Calculated properties

Within HSE06@PBE, In4P3As (space group #6) is found to have a computed E_g (direct) of 1.037 eV.

B8N6PAs (space group #25) (at 3 GPa) was studied in PBE+D3(BJ) (remark: doubtful: the gap is so narrow that the bands may be crossed or inverted), where its computed E_g (direct) equals 0.281 eV.

Within HSE06, HgCd2S2Se (space group #156) (-0.8% biaxial strain in the (0001) plane) is found to have a computed E_g (direct) of 0.853 eV.

Within rev-vdW-DF2, GeSc4Te7 (space group #164) is found to have a computed E_g (direct) of 0.999 eV.

Within GLLB-SC, TiHfO4 (space group #7) (-0.5% uniaxial strain along [100]) is found to have a computed E_g (direct) of 5.143 eV.

Within PBEsol0, orthorhombic perovskite MgNaF3 (+2.25% biaxial strain in the (001) plane) is found to have a computed E_g (direct) of 9.799 eV.

Within GW (G0W0@PBE), Al4P3As (space group Amm2) (on the lattice of Ga4P3As) is found to have a computed E_g (direct) of 2.177 eV.

Ga4P3As (space group #121) was studied in LDA, where its computed E_g (direct) equals 1.360 eV.

Within BLYP, HgBa2B2O6 (space group #166) (at 8 GPa) is found to have a computed E_g (direct) of 1.955 eV.

Experimentally, AlN (F-43m) has a smallest direct gap of 5.93 eV (film, spectroscopic ellipsometry). Within PBE, rock-salt AlN (-1% biaxial strain in the (001) plane) is found to have a computed E_g (direct) of 5.485 eV.

Ga3InS4 (space group #156) (+3% uniaxial strain along [1-100]) was studied in HSE06@PBE, where its computed E_g (direct) equals 1.728 eV.

NbLiO2S (space group #9) (+0.75% biaxial strain in the (001) plane) was studied in HSE06@PBE, where its computed E_g (direct) equals 1.969 eV.

In experiments on unstrained SiO2 (P42/mnm), the optical gap is 8.75 eV (single crystal, 290 K, optical absorption threshold). α-quartz SiO2 (-2.4% biaxial strain in the (0001) plane) was studied in PW91, where its computed E_g (direct) equals 6.070 eV.

Al2YN3 (space group #156) was studied in GW (G0W0@PBEsol), where its computed E_g (direct) equals 3.681 eV.

AlIn5P4As2 (space group #8) was studied in HSE06, where its computed E_g (direct) equals 1.507 eV.

As measured, unstrained ZnSe (sphalerite, F-43m) has a band gap of 2.58 eV (at Γ). Within RPBE, ZnSe (space group #186) (on the lattice of ZnS) is found to have a computed E_g (direct) of 1.825 eV.

VInO4 (space group #65) was studied in r2SCAN, where its computed E_g (direct) equals 0.892 eV.

AlH2F (space group #123) (on the lattice of GaH2F) was studied in HSE03, where its computed E_g (direct) equals 4.784 eV.

In2NP (space group #115) was studied in HSE06, where its computed E_g (direct) equals 0.183 eV.

Sn4Pt3PdTi4 (space group #215) was studied in PBE0, where its computed E_g (direct) equals 1.798 eV.

Al3PAs2 (space group #156) (-0.5% biaxial strain in the (0001) plane) was studied in GW (G0W0@PBE), where its computed E_g (direct) equals 3.096 eV.

A freestanding sheet of In4Se3S was studied in HSE06@PBE, where its computed E_g (direct) equals 2.350 eV.

HfSi3C4 (space group #156) (at 1.5 GPa) was studied in mBJ, where its computed E_g (direct) equals 1.564 eV.

Zr2SrBaO6 (space group #123) (+3.6% biaxial strain in the (001) plane, other dimensions held) was studied in LDA, where its computed E_g (direct) equals 3.168 eV.

Within r2SCAN+D3(BJ), a freestanding sheet of Ga6TeSe2S3 (+0.8% uniaxial strain along a shortest lattice vector) is found to have a computed E_g (direct) of 2.359 eV.

ScZnAlO4 (space group R3m) (+0.75% biaxial strain in the (0001) plane) was studied in LDA, where its computed E_g (direct) equals 3.324 eV.

Within HSEsol, HfZrPb2O6 (space group #99) is found to have a computed E_g (direct) of 3.622 eV.

Experiment gives unstrained SnO2 (P42/mnm) a band gap of 3.5 eV (approximate). Within PBE0@PBE, rutile SnO2 (space group #136) (-3% uniaxial strain along [001]) is found to have a computed E_g (direct) of 3.645 eV.

SnHfS4 (space group #74) (-2.25% biaxial strain in the (010) plane, other dimensions held) was studied in PBE0@PBE, where its computed E_g (direct) equals 1.558 eV.

GaAlPAs (space group #26) (at 2 GPa) was studied in HSE06@PBE, where its computed E_g (direct) equals 2.046 eV.

Within GW (G0W0@PBE), Mo2SSe2Te (space group P3m1) (+1.5% biaxial strain in the (0001) plane, other dimensions held) (remark: doubtful) is found to have a computed E_g (direct) of 1.618 eV.

SiWO5 (space group #107) was studied in PBE, where its computed E_g (direct) equals 1.743 eV.